Calculated properties

CaAu6Ge2 (P4/mmm), Pd substituting for Au (12-fold site), 1 in 24; r²SCAN; cell length a 4.450 Å; lattice constant c 8.671 Å; average nearest-neighbor distance at the 12-coordinate dopant site 2.954 Å; atomic volume change ΔΩ/Ω0 -0.640 %
Cs2LiAgTiTe4 (P2); PBEsol; cell length a 6.400 Å; length of lattice vector b 6.618 Å; lattice constant c 8.087 Å; mass density 4.956 g cm⁻³; mean nearest-neighbour distance 2.910 Å; mean interatomic distance between lithium and its 4 nearest neighbouring atoms 2.757 Å
monoclinic ordered Sn0.125Ge0.4375Si0.4375 (Pm, No. 6), Sb dopant on a Sn site (Sb_Sn) (next to 3 Ge and 1 Si), 1 out of 4; r²SCAN; cell length a 6.977 Å; length of lattice vector b 4.002 Å; lattice constant c 13.16 Å; average nearest-neighbor distance at the 4-coordinate dopant site 2.633 Å; atomic volume change ΔΩ/Ω0 0.370 %
chalcopyrite ZnGeAs2 (I-42d); r²SCAN; cell length a 5.673 Å; lattice constant c 11.20 Å [experiment: a = 5.672, c = 11.153 Å (chalcopyrite, 298 K)]
rhombohedral Hf7C3 (R-3m, No. 166), Zr dopant on a Hf site (Zr_Hf) (site 4 of 4), 1 out of 28; r²SCAN; cell length a 3.255 Å; lattice constant c 55.06 Å; average nearest-neighbor distance at the 3-coordinate dopant site 2.309 Å; atomic volume change ΔΩ/Ω0 0.185 %
trigonal ordered Hf0.75Ti0.25SSe (P-3m1, No. 164); r2SCAN+D3(BJ); cell length a 3.642 Å; lattice constant c 24.02 Å
tetragonal CdSnAs2 (P-4m2, No. 115); r²SCAN; cell length a 4.280 Å; lattice constant c 6.190 Å
CoSn2 (I4/mcm); r²SCAN; cell length a 6.305 Å; lattice constant c 5.438 Å [experiment: a = 6.35, c = 5.44 Å (C16)]
tetragonal Nb2WCo9 (P4/mmm, No. 123), Mo dopant on a Nb site (Mo_Nb), 1 out of 8; r²SCAN; cell length a 3.585 Å; lattice constant c 10.74 Å; average nearest-neighbor distance at the 12-coordinate dopant site 2.515 Å; atomic volume change ΔΩ/Ω0 -0.351 %
cubic TaNbMoCr (F-43m, No. 216); r²SCAN; cell length a 6.312 Å; mass density 11.14 g cm⁻³; mean nearest-neighbour distance 2.733 Å; shortest interatomic contact 2.733 Å
orthorhombic ordered In0.5Al0.5As0.5Sb0.5 (Pmmn, No. 59); PBEsol; cell length a 5.015 Å; length of lattice vector b 5.629 Å; lattice constant c 6.330 Å; mass density 6.291 g cm⁻³; mean nearest-neighbour distance 2.824 Å; shortest interatomic contact 2.820 Å
LaPt2PdSi2 (P-3m1); r²SCAN; cell length a 4.214 Å; lattice constant c 7.055 Å; mass density 10.59 g cm⁻³; mean nearest-neighbour distance 2.618 Å; shortest interatomic contact 2.441 Å
orthorhombic SrAg5Al7 (Imm2, No. 44), Pd dopant on an Ag site (Pd_Ag) (12-fold site), dopant: Pd, 10%; r²SCAN; cell length a 5.506 Å; length of lattice vector b 9.303 Å; lattice constant c 9.122 Å; average nearest-neighbor distance at the 12-coordinate dopant site 2.889 Å; atomic volume change ΔΩ/Ω0 -0.709 %
Ta4ZnGaC2 (P-6m2), Ge substituting for Ga, 1 in 4; r²SCAN; cell length a 3.119 Å; lattice constant c 13.49 Å; average nearest-neighbor distance at the 12-coordinate dopant site 2.950 Å; atomic volume change ΔΩ/Ω0 -0.020 %
cubic Hf3Zn3N (Fd-3m, No. 227), Fe dopant on a Zn site (Fe_Zn) (6-fold site), 1 out of 12; r²SCAN; cell length a 11.93 Å; average nearest-neighbor distance at the 6-coordinate dopant site 2.560 Å; atomic volume change ΔΩ/Ω0 -0.296 %
triclinic TaWS3Se (P1, No. 1), Bi dopant on a Se site (Bi_Se) (next to 2 Ta and 1 W), 1 out of 4; r2SCAN+D3(BJ); cell length a 3.235 Å; length of lattice vector b 5.641 Å; lattice constant c 13.10 Å; average nearest-neighbor distance at the 3-coordinate dopant site 3.070 Å; atomic volume change ΔΩ/Ω0 0.003 %
triclinic CuZn3InS5 (P1, No. 1); r²SCAN; cell length a 6.321 Å; length of lattice vector b 6.657 Å; lattice constant c 10.17 Å
monoclinic ordered HgSe0.2Te0.8 (Cm, No. 8), Au dopant on a Hg site (Au_Hg) (site 5 of 5), 1 out of 15; r²SCAN; cell length a 7.934 Å; length of lattice vector b 4.581 Å; lattice constant c 18.83 Å; average nearest-neighbor distance at the 4-coordinate dopant site 2.709 Å; atomic volume change ΔΩ/Ω0 -1.366 %
tetragonal SrCu2O2 (I4_1/amd, No. 141); HSE06; cell length a 5.498 Å; lattice constant c 9.834 Å; mass density 5.513 g cm⁻³; mean nearest-neighbour distance 1.968 Å; mean interatomic distance between strontium and its 6 nearest neighbouring atoms 2.651 Å [experiment: a = 5.469, c = 9.826 Å (powder), density 5.51 g/cm³ (single crystal, direct density measurement)]
hexagonal MoP (P6_3/mmc, No. 194), +1% biaxial strain in the (0001) plane; PBEsol; cell length a 3.225 Å; lattice constant c 6.362 Å
orthorhombic Pt3Ni2CuAl6 (Cmmm, No. 65); r²SCAN; cell length a 5.784 Å; length of lattice vector b 17.47 Å; lattice constant c 3.178 Å
Mo2AsS2 (P21/m); r²SCAN; cell length a 6.324 Å; length of lattice vector b 3.200 Å; lattice constant c 8.763 Å; mass density 6.369 g cm⁻³; mean nearest-neighbour distance 2.419 Å; conventional unit-cell parameter β 103.3 °
monoclinic ordered ZnS0.5Se0.5 (Cm, No. 8); PBEsol; cell length a 20.18 Å; length of lattice vector b 3.884 Å; lattice constant c 6.725 Å
K2Ca2PAs (P4mm), Si substituting for As, 1 in 4; r²SCAN; cell length a 5.058 Å; lattice constant c 7.650 Å; average nearest-neighbor distance at the 5-coordinate dopant site 3.070 Å; atomic volume change ΔΩ/Ω0 1.020 %
tetragonal VCr2Mn (I4/mmm, No. 139), Ni dopant on a Mn site (Ni_Mn), 1 out of 8; r²SCAN (remark: doubtful: the cells may be in different spin or electronic states, so their differences needn't come from the stated change); cell length a 4.221 Å; lattice constant c 11.81 Å; average nearest-neighbor distance at the 8-coordinate dopant site 2.567 Å; atomic volume change ΔΩ/Ω0 14.58 %
monoclinic In2B2PAs3 (Cm, No. 8); r²SCAN; cell length a 13.73 Å; length of lattice vector b 3.755 Å; lattice constant c 6.756 Å; mass density 5.342 g cm⁻³; mean nearest-neighbour distance 2.215 Å; conventional unit-cell parameter β 115.2 °
tetragonal Tl6SBr4 (P4/mnc, No. 128); r²SCAN; cell length a 8.812 Å; lattice constant c 9.443 Å
orthorhombic CaFe2Si2 (Fmmm, No. 69); PBEsol; cell length a 5.489 Å; length of lattice vector b 5.490 Å; lattice constant c 9.850 Å; mass density 4.654 g cm⁻³; mean nearest-neighbour distance 2.416 Å; mean interatomic distance between calcium and its 16 nearest neighbouring atoms 3.087 Å
tetragonal LiCuGa2Se4 (I-42m, No. 121), Te dopant on a Se site (Te_Se), dopant: Te, 2.78%; HSE06; cell length a 5.558 Å; lattice constant c 11.75 Å; average nearest-neighbor distance at the 4-coordinate dopant site 2.601 Å; atomic volume change ΔΩ/Ω0 0.675 %
Ti3C2Si (P63/mmc), La substituting for Ti (6-fold site), 16.7% La; r²SCAN; cell length a 3.145 Å; lattice constant c 18.81 Å; average nearest-neighbor distance at the 6-coordinate dopant site 2.698 Å; atomic volume change ΔΩ/Ω0 11.84 %
Pd2Co2Ni2SiGe2 (Pm); r²SCAN (remark: doubtful); cell length a 6.101 Å; lattice constant c 6.124 Å
tetragonal CaNi4Sn2 (I4/mcm, No. 140), Fe dopant on a Ni site (Fe_Ni), 1 out of 16; r²SCAN; cell length a 7.706 Å; lattice constant c 7.745 Å; average nearest-neighbor distance at the 11-coordinate dopant site 2.711 Å; atomic volume change ΔΩ/Ω0 1.120 %